Computed values

With rev-vdW-DF2, we obtain for ordered Hf₀.₅Zr₀.₅S₂ [No. 10] (+2% (100) biaxial strain ({0001} of the parent hexagonal lattice)) a theoretical largest E_g near the Fermi energy of 0.803 eV and a theoretical HOMO-LUMO gap of 0.803 eV.
Experiment gives undoped CsGeI3 (R3m) a band gap of 1.6 eV. Calculations on S substituting for I in CsGeI3 [R3m] (8.33% S) with r2SCAN yield a theoretical largest E_g near the Fermi energy of 0.929 eV and a theoretical HOMO-LUMO gap of 0.000 eV.
Calculations on LiBaBi [No. 189] with PBE yield a theoretical largest E_g near the Fermi energy of 0.519 eV and a theoretical HOMO-LUMO gap of 0.519 eV.
Calculations on Pb₂TiSnO₆ [No. 38] with HSE03 yield a theoretical largest E_g near the Fermi energy of 2.951 eV and a theoretical HOMO-LUMO gap of 2.951 eV.
With PBE0@PBE, we obtain for nitrogen replacing oxygen (N_O) (site 2 of 3) in beta-anhydrous magnesium sulfate (doped with 3.12% nitrogen) a theoretical largest E_g near the Fermi energy of 4.312 eV, a theoretical HOMO-LUMO gap of 3.617 eV, a total spin magnetic moment of the cell of 1 μ_B and a maximum local spin moment of 0.269 μ_B.
Calculations on lithium replacing sodium (Li_Na) in sodium acid fluoride [No. 166] (substitution level 1/8) with HSE06 yield a theoretical largest E_g near the Fermi energy of 9.139 eV and a theoretical HOMO-LUMO gap of 9.139 eV.
With PBE, we obtain for Hg substituting for Ga (site 6 of 6) in Ga3P2As [Cm] (8.33% Hg) a theoretical largest E_g near the Fermi energy of 0.707 eV and a theoretical HOMO-LUMO gap of 0.000 eV.
In experiments on Li2O (Fm-3m), the optical gap is 6.6 eV (optical absorption). Calculations on dilithium oxide [No. 225] with revPBE yield a theoretical largest E_g near the Fermi energy of 5.084 eV and a theoretical HOMO-LUMO gap of 5.084 eV.
With revPBE, we obtain for Sn₃S₂Se₄ [No. 156] a theoretical largest E_g near the Fermi energy of 0.652 eV and a theoretical HOMO-LUMO gap of 0.652 eV.
With PBE, we obtain for a neutral sulfur vacancy (V_S) (site 2 of 2) in lithium bisulfide [No. 54] (supercell size: 48 atoms) a theoretical largest E_g near the Fermi energy of 3.595 eV and a theoretical HOMO-LUMO gap of 3.595 eV.
As measured, ZrSiO4 (I41/amd) has a band gap of 7.1 eV (estimate from synchrotron-excited luminescence spectra). With PBE, we obtain for reidite (zirconium(IV) silicate) [No. 88] a theoretical largest E_g near the Fermi energy of 4.177 eV and a theoretical HOMO-LUMO gap of 4.177 eV.
With HSE03, we obtain for V substituting for Hf in HfZr4O10 [I4/m] (1 in 4) (remark: doubtful) a theoretical largest E_g near the Fermi energy of 2.088 eV.
Calculations on Cd substituting for Ga in CuPt-ordered GaAlAs2 [R3m] (1 in 7) with PBEsol yield a theoretical largest E_g near the Fermi energy of 0.854 eV and a theoretical HOMO-LUMO gap of 0.000 eV.
As measured, Mg0.5Zn0.5O (alloy) has a band gap of 4.5 eV (film, metastable solid solution). With PBEsol, we obtain for Sb substituting for Mg in MgZnO2 [P4/mmm] (1 in 8) a theoretical largest E_g near the Fermi energy of 0.964 eV and a theoretical HOMO-LUMO gap of 0.000 eV.
With PBEsol, we obtain for the neutral oxygen interstitial (Oᵢ) in rhodium(III) fluoride [No. 167] (supercell size: 32 atoms) a theoretical largest E_g near the Fermi energy of 0.781 eV and a theoretical HOMO-LUMO gap of 0.781 eV.
Experiment gives ScNiSb (F-43m) a band gap of 0.38 eV (Arrhenius fit of resistivity). With HSE06, we obtain for half-Heusler ScNiSb a theoretical largest E_g near the Fermi energy of 0.477 eV and a theoretical HOMO-LUMO gap of 0.477 eV.
With LDA, we obtain for As substituting for Se (site 1 of 3) in InGa3Se3S [P3m1] (1 in 12) (remark: doubtful: the moment doesn't fit the electron count, so bands are partly filled on this k-mesh) a theoretical largest E_g near the Fermi energy of 0.383 eV and a theoretical HOMO-LUMO gap of 0.000 eV.
With HSE06, we obtain for a neutral gallium vacancy (V_Ga) in a sheet of ordered In₀.₅Ga₀.₅S (supercell size: 36 atoms) a theoretical largest E_g near the Fermi energy of 1.937 eV, a theoretical HOMO-LUMO gap of 0.201 eV and a maximum local spin moment of 0.070 μ_B.
Calculations on a neutral scandium vacancy (V_Sc) (site 2 of 2) in ordered Sc₀.₇₅In₀.₂₅N [No. 65] (supercell size: 32 atoms) with PBE (remark: doubtful: the moment doesn't fit the electron count, so bands are partly filled on this k-mesh) yield a theoretical largest E_g near the Fermi energy of 0.633 eV and a theoretical HOMO-LUMO gap of 0.000 eV.
Experiment gives undoped PbSe (cubic, Fm-3m) a band gap of 0.27 eV (300 K). Calculations on a neutral native selenium interstitial (Seᵢ) in rock-salt lead monoselenide [No. 225] (supercell size: 32 atoms) with r2SCAN yield a theoretical largest E_g near the Fermi energy of 0.405 eV and a theoretical HOMO-LUMO gap of 0.405 eV.
Calculations on tellurium replacing bromine (Te_Br) in LiCrPBr [No. 156] (substitution level 1/9) with HSE06 yield a theoretical largest E_g near the Fermi energy of 0.696 eV, a theoretical HOMO-LUMO gap of 0.000 eV, a total spin magnetic moment of the cell of 26 μ_B and a maximum local spin moment of 3.270 μ_B.
With WC, we obtain for HfSSe [No. 156] a theoretical largest E_g near the Fermi energy of 0.492 eV and a theoretical HOMO-LUMO gap of 0.492 eV.
Measurements on GaAlO3 (alloy, R-3c) find a band gap of 6.45 eV (film, XPS energy-loss onset). Calculations on GaAlO₃ [No. 8] with PBEsol0 yield a theoretical largest E_g near the Fermi energy of 5.494 eV and a theoretical HOMO-LUMO gap of 5.494 eV.
Calculations on Te substituting for Br in RbSn2AsBr2 [P-6m2] (1 in 8) with HSE06 (remark: doubtful) yield a theoretical largest E_g near the Fermi energy of 0.291 eV, a total spin magnetic moment of the cell of 0.500 μ_B and a maximum local spin moment of 0.061 μ_B.